{"compound": "hexagonal CaNiSi2", "space_group": "P63/mmc", "method": "DFT (r2SCAN)", "volume [Å³/atom]": 17.2}
{"compound": "monoclinic Ag2Cs2Se4Zr", "space_group": "C2", "method": "DFT (PBEsol)", "volume [Å³/atom]": 30.6}
{"compound": "monoclinic BaBiO3", "space_group": "C2/m", "lab value": "volume = 16.42 Å³/atom (diffraction)", "method": "PET-OMAD-S (machine-learned potential)", "volume [Å³/atom]": 16.4}
{"compound": "PbHf2ZrO7", "space_group": "P21/m", "method": "DFT (PBEsol)", "volume [Å³/atom]": 14.4}
{"compound": "TiTa4W5", "space_group": "P4/mmm", "method": "DFT (r2SCAN)", "volume [Å³/atom]": 16.7}
{"compound": "trigonal Bi2Te3", "space_group": "P-3m1", "system": "-2% biaxial strain in the (0001) plane", "lab value": "unstrained Bi2Te3 (R-3m): volume = 33.95 Å³/atom (diffraction)", "method": "PET-OMAD-S+D3(BJ) (machine-learned potential)", "volume [Å³/atom]": 31.3}
{"compound": "monoclinic Co6FePt7", "space_group": "C2/m", "system": "+1% biaxial strain in the (001) plane", "method": "DFT (PBEsol)", "volume [Å³/atom]": 13.1}
{"compound": "tetragonal BaHfO6Pb2", "space_group": "P4mm", "method": "hybrid DFT (HSE06)", "volume [Å³/atom]": 14.8}
{"compound": "monoclinic Br2H2Si", "space_group": "C2/c", "system": "at 6 GPa", "method": "PET-OMat-S+D3(BJ) (machine-learned potential)", "volume [Å³/atom]": 15.9}
{"compound": "orthorhombic MnTe2", "space_group": "Cmce", "system": "+1.6% biaxial strain in the (001) plane", "lab value": "unstrained MnTe2 (Pa-3): volume = 27.89 Å³/atom (diffraction)", "method": "rev-vdW-DF2", "volume [Å³/atom]": 26.0}
{"compound": "orthorhombic tridymite (O2Si)", "space_group": "C2221", "lab value": "volume = 15.08 Å³/atom (diffraction)", "method": "DFT (r2SCAN)", "volume [Å³/atom]": 14.9}
{"compound": "hexagonal AlC2Hf4Se", "space_group": "P-6m2", "system": "-0.75% biaxial strain in the (0001) plane", "method": "PET-MAD-S 1.6 (machine-learned potential)", "volume [Å³/atom]": 15.9}
{"compound": "trigonal HgMg2S2Te", "space_group": "P3m1", "system": "-0.5% uniaxial strain along [0001]", "method": "revTPSS", "volume [Å³/atom]": 27.1}
{"compound": "trigonal ordered HfS0.5Se1.5", "space_group": "P3m1", "system": "-3% biaxial strain in the (0001) plane", "method": "PET-OMat-S+D3(BJ) (machine-learned potential)", "volume [Å³/atom]": 22.5}
{"compound": "Au12Bi3Sb", "space_group": "Fmm2", "method": "DFT (PBEsol)", "volume [Å³/atom]": 20.0}
{"compound": "InSnO3", "space_group": "P-31m", "system": "-2.4% biaxial strain in the (0001) plane", "method": "DFT (PBEsol)", "volume [Å³/atom]": 16.6}
{"compound": "orthorhombic C6H6N2O2", "space_group": "Pna21", "lab value": "volume = 9.22 Å³/atom (100 K, diffraction)", "method": "r2SCAN+D3(BJ)", "volume [Å³/atom]": 9.0}
{"compound": "monoclinic ordered Sn0.2Ge0.8Te", "space_group": "Cm", "system": "+1% uniaxial strain along [100]", "method": "CHGNet 0.3.0 (machine-learned potential)", "volume [Å³/atom]": 28.3}
{"compound": "rhombohedral ordered CdSe0.8Te0.2", "space_group": "R3m", "system": "+1% biaxial strain in the (11-20) plane", "method": "Stillinger-Weber (force field)", "volume [Å³/atom]": 29.2}
{"compound": "trigonal Al4As5Ga2P", "space_group": "P3m1", "method": "DFT (r2SCAN)", "volume [Å³/atom]": 22.4}
{"compound": "Ba2LuBiO6", "space_group": "C2/m", "method": "PBEsol+D3(BJ)", "volume [Å³/atom]": 15.2}
{"compound": "tetragonal Ni3PdPt4", "space_group": "I4/mmm", "system": "+1% biaxial strain in the (110) plane", "method": "PET-OMat-S (machine-learned potential)", "volume [Å³/atom]": 14.0}
{"compound": "monoclinic O12Se3W", "space_group": "C2", "method": "PET-MAD-S 1.6 (machine-learned potential)", "volume [Å³/atom]": 9.7}
{"compound": "Ti4RhCu", "space_group": "Cmmm", "method": "DFT (r2SCAN)", "volume [Å³/atom]": 15.3}
{"compound": "Sr3CoC3P2N", "space_group": "Pm", "method": "DFT (r2SCAN)", "volume [Å³/atom]": 21.0}
{"compound": "Mg6Pd8SbAs", "space_group": "P2/m", "system": "-0.5% biaxial strain in the (001) plane", "method": "DFT (PBEsol)", "volume [Å³/atom]": 15.7}
{"compound": "Ti5Ta", "space_group": "P-62m", "system": "+1.2% uniaxial strain along [0001]", "method": "r2SCAN+SOC", "volume [Å³/atom]": 17.6}
{"compound": "monoclinic NiO6Y2Zn", "space_group": "C2/m", "method": "PET-OMat-S (machine-learned potential)", "volume [Å³/atom]": 11.1}
{"compound": "α-Sn", "space_group": "Fd-3m", "lab value": "volume = 34.19 Å³/atom (diffraction)", "method": "DFT (PBEsol)", "volume [Å³/atom]": 35.0}
{"compound": "triclinic AuNi8PdSn2", "space_group": "P-1", "system": "at 2.5 GPa", "method": "DFT (r2SCAN)", "volume [Å³/atom]": 12.7}
{"compound": "orthorhombic Ga3Ir3NbTa2", "space_group": "Ama2", "method": "DFT (r2SCAN)", "volume [Å³/atom]": 15.5}
{"compound": "chalcopyrite AgGaS2", "lab value": "volume = 21.15 Å³/atom (diffraction)", "method": "SCAN", "volume [Å³/atom]": 21.3}